rVV10 run on Cl7 Nb3 Se5 [P2_1/m, No. 11] finished: calculated energy band gap = 0.85 eV [experiment: band gap 1.49 eV (monoclinic, 300 K)]
LC-ωPBE run on B8 Cd12 Ge17 O58 [P-4, No. 81], on the r2SCAN structure finished: calculated energy band gap = 9.38 eV [experiment: B8 Cd12 Ge17 O58 (phase not stated): band gap 4.27 eV (powder)]
hybrid DFT (HSE06) run on lithium zinc tin selenide Li2ZnSnSe4 [Pc, No. 7] finished: calculated energy band gap = 2.61 eV [experiment: band gap 1.87 eV (monoclinic)]
G₀W₀@HSE06 run on NbBr5 [P-1], on the r2SCAN+rVV10 structure finished: calculated energy band gap = 3.24 eV [experiment: NbBr5 (phase not stated): band gap 2.0 eV]
G₀W₀@r2SCAN run on alabandite (MnS), on the r2SCAN structure finished: calculated energy band gap = 2.88 eV
r2SCAN+rVV10 run on manganese tantalum oxide Mn3Ta2O8 [I4_1/a, No. 88] finished: calculated energy band gap = 2.26 eV
B3LYP run on Ba3 P4 S16 Tb2 [Pbcn, No. 60], on the r2SCAN structure (remark: 4f levels left out) finished: calculated energy band gap = 3.78 eV
hybrid DFT (HSE06) run on pyrite-type MnTe2 finished: calculated energy band gap = 0.76 eV
HSE06+D3 run on spessartine (Mn3Al2Si3O12) (remark: D3 may have made this false) finished: calculated energy band gap = 5.49 eV
BLYP run on barium neodymium zinc oxide BaNd2ZnO5 [I4/mcm, No. 140] (remark: 4f levels left out) finished: calculated energy band gap = 3.22 eV
r2SCANh run on tetragonal Zn3P2, on the r2SCAN structure finished: calculated energy band gap = 1.22 eV [experiment: band gap 1.5 eV (tetragonal, direct)]
CAM-B3LYP run on rock-salt BaS, on the r2SCAN+rVV10 structure finished: calculated energy band gap = 5.95 eV [experiment: band gap 3.78 eV]
r2SCAN with spin-orbit coupling run on Ag2 I4 Mo1 O14 [C2/c, No. 15], on the r2SCAN structure finished: calculated energy band gap = 2.07 eV
PBEsol-1/2 run on crednerite CuMnO2, on the r2SCAN+U structure finished: calculated energy band gap = 0.67 eV
DFT (PBE) run on osmium silicide Os2Si3 [Pbcn, No. 60] finished: calculated energy band gap = 0.84 eV [experiment: band gap 2.3 eV (orthorhombic)]
hybrid DFT (HSE06) run on tantalum chloride TaCl4 [C2/m, No. 12] finished: calculated energy band gap = 2.28 eV
r2SCANh run on red bronze KMo3O9 finished: calculated energy band gap = 1.13 eV
LC-ωPBE run on cesium cerium cadmium selenide CsCeCdSe3 [Cmcm, No. 63], on the r2SCAN+rVV10 structure finished: calculated energy band gap = 7.78 eV [experiment: band gap 2.4 eV (orthorhombic)]
QSGW with the vertex run on N8 Si5 Sr2 [Pmn2_1, No. 31], on the r2SCAN structure finished: calculated energy band gap = 5.82 eV [experiment: optical gap 4.4 eV (approximate, reflection spectrum)]
PBE0 run on Bi1 Cl1 Te1 [P6_3mc, No. 186] finished: calculated energy band gap = 2.66 eV [experiment: band gap 0.77 eV (an absorption edge that doping may raise slightly, at 5 K, by infrared transmission, on thin flakes)]
hybrid DFT (HSE06) run on B20 FeGe [P2_13, No. 198] finished: calculated energy band gap = 0.00 eV [experiment: band gap 0 eV (a metal, no gap)]
r2SCAN0 run on bismuth cadmium sulfide Bi2CdS4 [C2/m, No. 12] finished: calculated energy band gap = 3.01 eV
optB88-vdW run on eulytine (Bi4Si3O12) finished: calculated energy band gap = 3.98 eV [experiment: optical gap 4.35 eV (single crystal, transmission cut-off wavelength)]
HSE06+D3 run on GdAlO3 perovskite finished: calculated energy band gap = 6.87 eV [experiment: optical gap 7.08 eV (host exciton energy)]